Simulation summary

* MgGdFe4 (space group #216): PET-OMat-S (machine-learned potential) (remark: not the ground state) volume 15 Å³ per atom
* In6AlN7 (space group C2/m): PBE volume 12 Å³ per atom
* Pb2ZrTiO6 (lead zirconate titanate 50/50) (space group #25): PBE volume 14 Å³ per atom
* Li4ZnCd3As4 (space group #215): PBE+D3 volume 20 Å³ per atom
* Ge3Sn3N8 (space group Cc): r2SCAN volume 14 Å³ per atom
* wurtzite cadmium(II) selenide, uniaxially strained by -1% along [0001]: PBEsol volume 28 Å³ per atom; vs lab value: unstrained CdSe (P63mc): volume 28.05 Å³/atom (diffraction)
* HfZr2VN4 (space group #25), uniaxially strained by -1.2% along [010]: PBE volume 11 Å³ per atom
* Pb2ZrSnO6 (space group Amm2), at 9 GPa: PBEsol volume 13 Å³ per atom
* TiGeO4 (space group P21/c): PBEsol volume 10 Å³ per atom
* La2WO6 (space group #19), uniaxially strained by +2% along [010]: r2SCAN volume 15 Å³ per atom; vs lab value: unstrained La2WO6 (Pmn21): volume 15.04 Å³/atom (298 K, diffraction)
* Al3NAs2 (space group I-4m2): SevenNet-l3i5 (machine-learned potential) (remark: doubtful: it relaxed to a cell whose proportions differ from the given one's by over 8%) volume 18 Å³ per atom
* orthorhombic PtSi (space group Pnma), -0.8% uniaxial strain along [001]: PBE volume 15 Å³ per atom; vs lab value: unstrained PtSi (Pnma): volume 14.79 Å³/atom (diffraction)
* ScAlGaN3 (space group Cm): SevenNet-l3i5 (machine-learned potential) volume 12 Å³ per atom
* GeSb2Se2Te2 (space group R-3m): LDA volume 26 Å³ per atom
* Si5GeN8 (space group Pm), -1.2% uniaxial strain along [010]: PBEsol volume 11 Å³ per atom
* cubic zirconium mononitride, (110) plane strained biaxially by +1.5%: r2SCAN volume 12 Å³ per atom; vs lab value: unstrained ZrN (Fm-3m): volume 11.99 Å³/atom (diffraction)
* CdZn3S4 (space group #6), (100) plane strained biaxially by -1.6%: Stillinger-Weber (force field) volume 21 Å³ per atom
* CaF2 (calcium difluoride) (space group #136), (001) plane strained biaxially by +1.2%: PET-MAD-S 1.6+D3(BJ) (machine-learned potential) volume 16 Å³ per atom; vs lab value: unstrained CaF2 (Fm-3m): volume 13.59 Å³/atom (298 K, diffraction)
* Mo3WS5Se3 (space group #156), (0001) plane strained biaxially by -1.6%: GFN1-xTB (tight binding) (remark: doubtful: it relaxed to a cell whose proportions differ from the given one's by over 8%) volume 18 Å³ per atom
* NbMoSe4 (space group #187): rev-vdW-DF2 volume 21 Å³ per atom
* Ca4As2S (space group P3m1): LDA volume 34 Å³ per atom
* LaYN2 (space group #123): PET-MAD-S 1.6 (machine-learned potential) volume 16 Å³ per atom
* MgCdZn2Si2O8 (space group #5), (010) plane strained biaxially by -1.5%: MACE-MPA-0 (machine-learned potential) volume 12 Å³ per atom
* cubic tin monophosphide: PBEsol volume 21 Å³ per atom